Simulation summary

half-Heusler MnCoSb (No. 216) by PET-OMat-S (machine-learned potential) → volume 16.4 Å³ per atom
Zr<sub>2</sub>Ta<sub>2</sub>Si<sub>3</sub>Ge (No. 6) by GGA-PBE → calculated band gap 0.00 eV
ZnCdC<sub>2</sub>O<sub>6</sub> (No. 155), SL with (m, n) = (2, 2) by GGA-PBEsol → volume 10.4 Å³ per atom
Mg<sub>2</sub>CdAs<sub>2</sub> (No. 115) by GGA-PBEsol → density of states within about 0.4 eV of the Fermi level 0.159 states/eV per atom
CsRbSnCl<sub>6</sub> (No. 216), SL with (m, n) = (1, 1) by r²SCAN → mean electron effective mass 0.54 electron masses
BiSbSe2Te, sheet, two layers, parallel, Se over Te by PBEsol+D3(BJ) → binding energy of the two layers 0.697 J/m²
ZrSeTe (No. 12) by DFT-LDA → volume 25.8 Å³ per atom
HfTiV<sub>2</sub>C<sub>2</sub>N<sub>2</sub> (No. 123), SL with (m, n) = (2, 2) by GGA-PBEsol → calculated band gap 0.00 eV
Ga<sub>2</sub>SeS, ultrathin sheet, 2L, θ = 180°, S-over-hollow registry by PBE+D3(BJ) → calculated smallest direct gap 1.730 eV
TiMoSe<sub>4</sub> (No. 187) by r2SCAN+rVV10 → density of states within about 0.4 eV of the Fermi level 0.225 states/eV per atom
Sc<sub>2</sub>In (No. 194) by SevenNet-0 (machine-learned potential) → volume 23.4 Å³ per atom
Hf<sub>2</sub>S<sub>2</sub>TeSe (No. 156), SL with (m, n) = (1, 1) by PBE+D3(BJ) → density 7.269 g/cm³, mean distance to the nearest neighbour 2.612 Å, lattice constant a 3.683 Å, lattice constant c 12.20 Å, mean distance from Se to its 3 nearest neighbours 2.673 Å, mean distance from Te to its 3 nearest neighbours 2.881 Å
WTe2, sheet, two layers, turned 180°, Te over W by DFT-LDA → ionization potential 4.19 eV
Cu<sub>2</sub>ScAlO<sub>4</sub> (No. 187), SL with (m, n) = (2, 2) by GGA-PBEsol → mean electron effective mass 0.66 electron masses
MoWN<sub>2</sub> (No. 156), SL with (m, n) = (4, 4) by PET-OMat-S (machine-learned potential) → volume 10.2 Å³ per atom
NbOS, ultrathin sheet, two monolayers stacked with a 180° twist, oxygen above niobium by optB86b-vdW → density of states within about 0.2 eV of the Fermi level 1.184 states/eV per atom
HfZrTi<sub>2</sub>Si<sub>2</sub>Ge<sub>2</sub> (No. 6), SL with (m, n) = (1, 1) by r²SCAN → formation energy -0.78 eV per atom
Zn<sub>2</sub>Cd<sub>2</sub>S<sub>2</sub>TeSe (No. 113), SL with (m, n) = (2, 2) by GGA-PBE → volume 26.4 Å³ per atom
MnCoRu<sub>2</sub>O<sub>6</sub> (No. 146), SL with (m, n) = (1, 1) by PET-OMat-S (machine-learned potential) (remark: not the ground state) → shear modulus (Hill average) 57.17 GPa, Young's modulus (Hill average) 155.4 GPa, highest zone-centre vibration of the computed cell 553.0 cm⁻¹
MoSTe, ultrathin sheet by r²SCAN (remark: doubtful: it includes the strain energy of another functional's geometry) → formation energy -0.57 eV per atom
tin disulfide, ultrathin sheet, 2L, parallel orientation, S eclipsing S by HSE06@PBE → calculated smallest direct gap 2.562 eV
AgPt (P3m1), 2 + 2 superlattice by GGA-PBEsol → density of states within about 0.4 eV of the Fermi level 0.732 states/eV per atom
HfTaNbC<sub>3</sub> (No. 156) by revPBE (remark: doubtful: it includes the strain energy of another functional's geometry) → formation energy -0.76 eV per atom
InGaS<sub>2</sub>, ultrathin sheet, 2L, θ = 180°, S-over-hollow registry by PBE+D3(BJ) (remark: doubtful) → electron affinity 4.25 eV
Li<sub>2</sub>MgAg (No. 51), SL with (m, n) = (2, 2) by GGA-PBE → formation energy -0.15 eV per atom
TaNbC<sub>2</sub> (No. 187) by MACE-MPA-0 (machine-learned potential) → volume 11.7 Å³ per atom
lead chloride (No. 225) by SevenNet-l3i5 (machine-learned potential) → volume 29.6 Å³ per atom [experiment: PbCl2 (Pnma): volume 25.91 Å³/atom (diffraction)]
ZrTi<sub>2</sub>VSi<sub>2</sub>Ge<sub>2</sub> (No. 25), SL with (m, n) = (1, 1) by GGA-PBEsol → formation energy -0.49 eV per atom
KLiTaNbO<sub>6</sub> (No. 146), SL with (m, n) = (2, 2) by SevenNet-l3i5 (machine-learned potential) → volume 13.1 Å³ per atom
TaNb<sub>3</sub>Bi<sub>2</sub>P<sub>2</sub> (No. 25) by PET-OMAD-S (machine-learned potential) → bulk modulus 148 GPa
Ta<sub>2</sub>W<sub>2</sub>GeSi<sub>7</sub> (No. 6), SL with (m, n) = (2, 2) by GGA-PBE (remark: doubtful: it includes the strain energy of another functional's geometry) → formation energy -0.32 eV per atom
NaLiTi4O6 (P-3m1), 1 + 1 superlattice by SevenNet-l3i5 (machine-learned potential) → shear modulus (Hill average) 42.02 GPa, Young's modulus (Hill average) 113.5 GPa, elastic constant C11 180.2 GPa, elastic constant C12 95.72 GPa, elastic constant C13 104.7 GPa, elastic constant C33 166.7 GPa